DFT results

Formula, Space group, System, Theory, Remark, Result, experiment
PtS, P42/mmc, -1% uniaxial strain along [100], r2SCAN meta-GGA, -, atomic volume 18.6 Å3/atom, unstrained PtS (P42/mmc): volume = 18.36 Å³/atom (diffraction)
trigonal AlBN2, #156, +4.5% shear strain between [11-20] and [1-100], HSE06+BSE, -, refractive index at 589 nm including excitonic effects 2.287, -
SrCaZnN2, I4mm, -, r2SCAN meta-GGA, -, atomic volume 17.7 Å3/atom, -
orthorhombic RuAsP, #31, +1% biaxial strain in the (001) plane, HSE06 hybrid DFT, -, calculated band gap 0.99 eV, unstrained RuAsP (phase not stated): band gap = 0.8 eV
tetragonal ScAgW2O8, #119, at 7.5 GPa, DFT-LDA, -, calculated minimum direct energy gap 1.143 eV, -
Ag4TiTeS3, Cm, -, r2SCAN meta-GGA, -, CBM effective mass 1.99 mₑ, -
φ-AgIn2, I4/mcm, -2% biaxial strain in the (001) plane, DFT (PBEsol), "doubtful: the k-mesh, or the interpolation on it, may be too coarse", elastic strain energy 6.327 meV atom⁻¹, -
cubic Ti3Mo5, #229, -, PET-OMat-S (machine-learned potential), -, formation energy from the elements -0.07 eV atom⁻¹, -
monoclinic Ba2CaCdC4O12, #6, -, r2SCAN meta-GGA, -, average distance from the Cd site to its 7 nearest neighbors 2.364 Å, -
rhombohedral La6MoO12, #148, +0.75% biaxial strain in the (10-10) plane, HSEsol, -, calculated band gap 3.71 eV, -
L10 AuCu, -, -1% uniaxial strain along [100], DFT (PBEsol), -, atomic volume 14.2 Å3/atom, unstrained AuCu (P4/mmm): volume = 14.39 Å³/atom (diffraction)
orthorhombic TaNb2C2, #71, on the lattice of ZrNb2C2, r2SCAN+SOC, -, electronic DOS in a window of about ±0.2 eV centered on the Fermi energy 0.417 states/eV per atom, -
KCuTe, P-6m2, -, r2SCAN meta-GGA, -, formation energy from the elements -0.71 eV atom⁻¹, -
hexagonal Nb4N2SnS, #187, -, DFT (PBEsol), -, min. optical phonon freq. at Γ (imag. as negative) 77.86 cm-1, -
B2 rhodium aluminide, #221, -1% biaxial strain in the (110) plane, CHGNet 0.3.0 (machine-learned potential), -, atomic volume 13.5 Å3/atom, -
Rb2AgInI4, P2/m, -, DFT (PBEsol), -, min. optical phonon freq. at Γ (imag. as negative) -34.03 cm-1; direction-averaged optical dielectric constant 4.447; mean long-wavelength refractive index 2.109, -